Simulation summary

According to DFT (LDA), hexagonal iron germanide (antiferromagnetic order between adjacent (0001) planes) has a density of states N(E) averaged over approximately E$_{F}$ ± 0.4 eV of 0.754 states/eV per atom, a maximum local spin moment of 1.469 μB and a total energy with respect to the ferromagnetically initialised solution of -14.43 meV per Fe atom. When FeGe (hexagonal, P6/mmm) is measured, the ordered moment is 1.67 μB (for Fe, 4.2 K).
At the DFT-r2SCAN level, In2GaAlP4 [#8] (remark: without LO-TO splitting) shows a highest Γ-point phonon frequency of 428 cm^-1.
According to DFT-r2SCAN, HfPbLa$_{2}$O$_{6}$ [R-3, rhombohedral] (pressurized to 1.5 GPa) has a calculated band gap of 2.57 eV.
According to DFT (LDA), 2H-SiGe has a volume per atom of 20.6 Å^3/atom.
At the MEAM (force field) level, Co$_{2}$Mn [P-3m1, trigonal] shows a volume per atom of 11.4 Å^3/atom.
According to TPSS, cotunnite-type SrH2 [Pnma] (-3.6% biaxial strain in the (001) plane, other dimensions held) has a hole eff. mass (directional harmonic avg.) of 2.425 m_0.
At the DFT (LDA) level, TiZr$_{6}$N$_{7}$ [R-3m, rhombohedral] (+0.5% equibiaxial strain in (0001)) shows a volume per atom of 11.3 Å^3/atom.
According to DFT-PBE, 51R-SiC [R3m] (+4.5% biaxial strain in the (0001) plane) has a lattice parameter a of 3.234 angstrom, a cell length c of 128.1 angstrom, a crystal density of 2.927 g/cm³, an average nearest-neighbor distance of 1.905 angstrom, a shortest Si–neighbor distance in the first coordination shell of 1.902 angstrom and a distance from Si to its farthest first-shell neighbor of 1.965 angstrom. As measured, unstrained SiC (51R, R3m) has a = 3.08, c = 129 Å and a density of 3.218 g/cm³ (300 K).
At the DFT-PBEsol level, Ta2WRu9 [P4/mmm] (-0.5% biaxial strain in the (001) plane) shows a calculated band gap of 0.00 eV.
At the DFT-PBE level, HfGeSiN$_{4}$ [Cm, monoclinic] ((001) plane strained biaxially by +2.4%, remaining dimensions unchanged) (remark: doubtful) shows an energy difference ΔE with respect to the unstrained lattice of 17.29 meV/atom.
At the DFT (LDA) level, α-nickel(II) sulfide (+2.4% equibiaxial strain in (0001)) shows a volume per atom of 12.7 Å^3/atom. Experiment gives unstrained NiS (P63/mmc) a volume of 13.71 Å³/atom (300 K, diffraction).
At the MACE-MPA-0+D3(BJ) (machine-learned potential) level, Zn$_{3}$Hg$_{3}$SeTe$_{5}$ [P3m1, trigonal] shows a bulk modulus of 47 GPa.
According to DFT-PBEsol, Mo$_{3}$TiGe$_{8}$ [Pm, monoclinic] (under uniaxial strain of -3% in the [100] direction) has a lattice parameter a of 6.179 angstrom, a b lattice parameter of 3.454 angstrom, a cell length c of 8.688 angstrom, a crystal density of 8.211 g/cm³, an average nearest-neighbor distance of 2.576 angstrom and a shortest Mo–neighbor distance in the first coordination shell of 2.555 angstrom.
According to MACE-MPA-0 (machine-learned potential), RbVF3 [Pm-3m] has a bulk modulus of 66 GPa.
At the DFT-PBE level, K2Na2GeSe4 [Fddd] shows a crystal density of 2.987 g/cm³, an average nearest-neighbor distance of 2.711 angstrom, a lattice parameter a of 7.386 angstrom, a b lattice parameter of 14.51 angstrom, a cell length c of 21.27 angstrom and a mean Na-site bond distance (CN = 2) of 2.834 angstrom.
According to PBE+D3(BJ), GaIn$_{3}$As$_{4}$ [Pmmm, orthorhombic] (pressurized to 3 GPa) has a volume per atom of 21.2 Å^3/atom.
At the DFT-PBE level, Sr$_{2}$OS [R-3m, rhombohedral] (remark: without LO-TO splitting) shows a highest Γ-point phonon frequency of 313 cm^-1.
According to PBE+D3(BJ), InTe [C2/m] has a lowest Γ-point phonon frequency excluding acoustic modes (imaginary reported as negative) of 42.04 cm^-1.
At the PET-OMat-S (machine-learned potential) level, NiCo$_{2}$FeB$_{2}$ [Cm, monoclinic] (-1% equibiaxial strain in (010)) shows a volume per atom of 8.7 Å^3/atom.
At the DFT-PBE level, La5Co2Al2Sn [Cmcm] shows an E$_{form}$ of -0.37 eV per atom.
At the DFT-PBE level, an atomically thin sheet of Mo$_{3}$WS$_{8}$ (ε = +4.5% along the shortest lattice translation, zero transverse strain) shows an E$_{vac}$ − E$_{CBM}$ of 4.56 eV.
According to DFT-r2SCAN, B$_{2}$NAs [P-4m2, tetragonal] has a volume per atom of 9.6 Å^3/atom.
According to DFT-r2SCAN, tungsten mononitride (WN) [P6$_{3}$mc, hexagonal] (at the lattice parameters of NbN) has a density of states N(E) averaged over approximately E$_{F}$ ± 0.2 eV of 0.777 states/eV per atom and an average Fermi velocity of 3.731 10⁵ m/s.
At the PET-MAD-S 1.6 (machine-learned potential) level, boron phosphate (BPO$_{4}$) [P1, triclinic] ((001) plane strained biaxially by -3%, remaining dimensions unchanged) shows an energy difference ΔE with respect to the unstrained lattice of 10.45 meV/atom and an average in-plane normal stress (+ tensile, − compressive) of -6.007 GPa.
According to SCAN, ZnMgTe$_{2}$ [P-4m2, tetragonal] (+1.6% equibiaxial strain in (110)) has a calculated band gap of 1.76 eV.
According to SevenNet-0 (machine-learned potential), hafnium titanate (HfTiO$_{4}$) [I4$_{1}$/amd, tetragonal] has an E$_{form}$ of -3.17 eV per atom. As measured, HfTiO4 (orthorhombic alpha-PbO2 type, disordered, Pbcn) has a formation enthalpy of -2034 kJ/mol (powder, 298 K, oxide-melt solution calorimetry with tabulated oxide enthalpies).
According to DFT-PBEsol, cubic strontium fluoride [Fm-3m, cubic] has a crystal density of 4.371 g/cm³, an average nearest-neighbor distance of 2.493 angstrom, a lattice parameter a of 5.758 angstrom and a mean Sr-site bond distance (CN = 8) of 2.493 angstrom. When it is measured, the density is 4.277 g/cm³ (fluorite, from X-ray cell) and a = 5.794 Å (fluorite type (C1)).
According to DFT (LDA), copper indium telluride (CuInTe$_{2}$) [P4/mmm, tetragonal] has a volume per atom of 23.6 Å^3/atom. In experiments on CuInTe2 (I-42d), the volume is 29.33 Å³/atom (diffraction).
At the DFT-PBEsol level, cubic barium fluoride shows a crystal density of 4.967 g/cm³, an average nearest-neighbor distance of 2.670 angstrom, a lattice parameter a of 6.166 angstrom and a mean Ba-site bond distance (CN = 8) of 2.670 angstrom. When it is measured, the density is 4.89 g/cm³ (printed as specific gravity) and a = 6.2 Å (cF12).
According to DFT (LDA), TiAl$_{2}$SrO$_{6}$ [P4/mmm, tetragonal] has a hole eff. mass (directional harmonic avg.) of 0.608 m_0.
According to WC, Al$_{2}$GaScN$_{4}$ [P3m1, trigonal] has a hole eff. mass (directional harmonic avg.) of 0.694 m_0.
According to r2SCANh, perovskite thallium manganese fluoride (under uniaxial strain of +0.75% in the [001] direction) has a maximum local spin moment of 4.612 μB. When unstrained TlMnF3 (cubic perovskite, Pm-3m) is measured, the ordered moment is 4.9 μB (for Mn, 4.2 K, neutron diffraction).